With r²SCAN, we obtain for tetragonal Sn₂ZnCdCu₄S₈ in No. 111 a dν/dP of the highest-wavenumber mode of 5.9 cm-1/GPa, a Grueneisen coefficient of the highest-lying vibrational mode of 1.23, a min. Grüneisen γ (modes ≥ 50 cm-1) of -1.4 and a K0 of 74 GPa.

Calculations on rhombohedral Fe₃Mn₃Si₂ in No. 160 with r²SCAN yield a dν/dP of the highest-wavenumber mode of 3.5 cm-1/GPa, a Grueneisen coefficient of the highest-lying vibrational mode of 1.36, a min. Grüneisen γ (modes ≥ 50 cm-1) of 1.02 and a K0 of 138 GPa.

Calculations on tetragonal Sn₂Fe in No. 140 with r²SCAN yield a dν/dP of the highest-wavenumber mode of 5.3 cm-1/GPa, a Grueneisen coefficient of the highest-lying vibrational mode of 2.14, a min. Grüneisen γ (modes ≥ 50 cm-1) of 1.4 and a K0 of 80 GPa.

With r²SCAN, we obtain for orthorhombic MgSrSi in No. 62 a dν/dP of the highest-wavenumber mode of 5.5 cm-1/GPa, a Grueneisen coefficient of the highest-lying vibrational mode of 0.86, a min. Grüneisen γ (modes ≥ 50 cm-1) of 0.4 and a K0 of 44 GPa.

Calculations on orthorhombic OsB₂ with r²SCAN yield a dν/dP of the highest-wavenumber mode of 3.7 cm-1/GPa, a Grueneisen coefficient of the highest-lying vibrational mode of 1.39, a min. Grüneisen γ (modes ≥ 50 cm-1) of 1.05 and a K0 of 320 GPa. As measured, it has a bulk modulus of 365 GPa (X-ray diffraction under pressure).

With r²SCAN, we obtain for PrBi2O4I in P4/mmm a dν/dP of the highest-wavenumber mode of 4.7 cm-1/GPa, a Grueneisen coefficient of the highest-lying vibrational mode of 0.57, a min. Grüneisen γ (modes ≥ 50 cm-1) of 0.38 and a K0 of 62 GPa.